orthorhombic SnSi4C5 (space group Imm2, orthorhombic), biaxially strained by +1% in the (001) plane, cell otherwise fixed; DFT-LDA (remark: doubtful); mean electron mass 0.30 m_e
orthorhombic Pd2Ni3 (space group Immm, orthorhombic), AFM stacking of FM (110) layers; GGA-PBE (remark: doubtful); density of states within about 0.4 eV of the Fermi level 1.860 states/eV per atom
YGaN2 (space group P3m1); GGA-PBEsol (remark: doubtful); hole mass (harmonic mean over directions) 1.691 m_e
YNbO4 (space group P21); HSE03; theoretical band gap 3.8 eV; vs lab value: YNbO4 (monoclinic fergusonite, C2/c): band gap = 4.56 eV (powder, 300 K, diffuse reflectance)
PbMgS2 (space group I4/mcm); PBE0; theoretical band gap 0.9 eV
HfZrSnTe6 (space group P3m1); optB88-vdW (remark: doubtful: it includes the strain energy of another functional's geometry); energy of formation -0.7 eV/atom
cubic SiIn (space group F-43m, cubic); DFT-LDA (remark: doubtful); density 4.516 g/cm³
orthorhombic WMo (space group Cmmm, orthorhombic); GGA-PBE; energy of formation 0.0 eV/atom
trigonal Ge3Si (space group P3m1, trigonal); rev-vdW-DF2; volume 23 Å³/atom
trigonal PbGeSi2O8 (space group P3m1, trigonal); GGA-PBEsol; energy of formation -1.8 eV/atom
cubic perovskite BaTiO3; SevenNet-l3i5 (machine-learned potential); longitudinal speed of sound in a polycrystal 7.053 km/s; transverse speed of sound in a polycrystal 4.088 km/s; elastic Debye temperature 572.5 K; vs lab value: BaTiO3 (P4mm): longitudinal speed of sound = 5.65 km/s (293 K, sample density 5.5 g/cm3), transverse speed of sound = 3160 m/s (298 K, poled ceramic, constant D)
monoclinic InGaO3 (space group Cm, monoclinic), [010] axis strained uniaxially by +1%; r²SCAN; hole mass (harmonic mean over directions) 1.780 m_e
tetragonal GaAlP2 (space group P-4m2, tetragonal), [100] axis strained uniaxially by +1.6%; SevenNet-0 (machine-learned potential); energy relative to the unstrained cell 1.390 meV/atom; uniaxial stress, positive in tension 1.349 GPa
monoclinic AlGa3O6 (space group Cm, monoclinic), +1% (010) biaxial strain; PBE0@PBE; theoretical smallest direct gap 5.135 eV; vs lab value: Al0.5Ga1.5O3 (alloy, monoclinic beta, C2/m): band gap = 5.15 eV (film, XPS energy loss onset)
orthorhombic MgCr3O6 (space group Cmmm, orthorhombic); PBE+U; largest spin moment on one atom 3.010 μB
In2GaAs3 (space group P3m1); HSE; theoretical band gap 0.4 eV
hexagonal SiC (space group P-6m2, hexagonal); GGA-PBEsol; volume 9 Å³/atom; vs lab value: SiC (R3m): volume = 10.34 Å³/atom (diffraction)
monoclinic Ta2NbWO8 (space group C2/m, monoclinic), -2.4% (001) biaxial strain; GGA-PBE; longest distance from Nb to its first shell of neighbours 2.091 Å; strain normal to the (001) plane 2.708 %
tetragonal Ba3TaTi2O9 (space group P4/mmm, tetragonal); DFT-LDA (remark: doubtful: it includes the strain energy of another functional's geometry); energy of formation -3.6 eV/atom
V4AlC3 MAX phase (space group P63/mmc, hexagonal), +4.5% (0001) biaxial strain; PW91; density of states within about 0.4 eV of the Fermi level 0.577 states/eV per atom
rhombohedral ZrVC2 (space group R-3m, rhombohedral); r²SCAN (remark: doubtful: it includes the strain energy of another functional's geometry); energy of formation -0.7 eV/atom
tetragonal Ti5C2N3 (space group I4/mmm, tetragonal); PET-OMat-S (machine-learned potential); lowest optical phonon at the zone centre (negative if imaginary) 168.7 cm⁻¹
SnS, two-dimensional (2D) nanosheet, under an in-plane biaxial strain of -0.75%; PET-OMat-S (machine-learned potential); energy relative to the unstrained cell 0.721 meV/atom; mean in-plane stress, positive in tension -0.360 N/m
Pt; GGA-PBEsol; elastic Debye temperature 239.9 K; vs lab value: Debye temperature = 240 K (low-temperature value)